Computed values

* BaPbZr2O6 (space group P4mm): r2SCAN energy of formation -3.18 eV/atom
* Sc4C3 (space group R-3m): PW91 (remark: doubtful: it includes the strain energy of another functional's geometry) energy of formation -0.40 eV/atom
* diarsenic trisulfide (space group C2/m), on the lattice of As2Se3: r2SCAN+rVV10 mean electron mass 0.40 m_e
* silicon dioxide (space group Pna21), +1.2% uniaxial strain along [001]: PBE+D3(BJ) volume 14.6 Å³/atom; vs experiment: unstrained SiO2 (P3221): volume 12.55 Å³/atom (diffraction)
* Hf2RuVO8 (space group Cmm2): PBE theoretical band gap 0.00 eV
* carbon, two-dimensional crystal, +4.8% uniaxial strain in its plane, at right angles to a shortest lattice vector: PBE energy relative to the unstrained cell 57.37 meV/atom, uniaxial stress, positive in tension 14.71 N/m
* ZrNi3 (space group Pm-3m): PBEsol energy of formation -0.46 eV/atom
* AlB2-type scandium diboride, -1.5% uniaxial strain along [1-100], other dimensions held: PBE lowest optical phonon at the zone centre (negative if imaginary) 418.3 cm⁻¹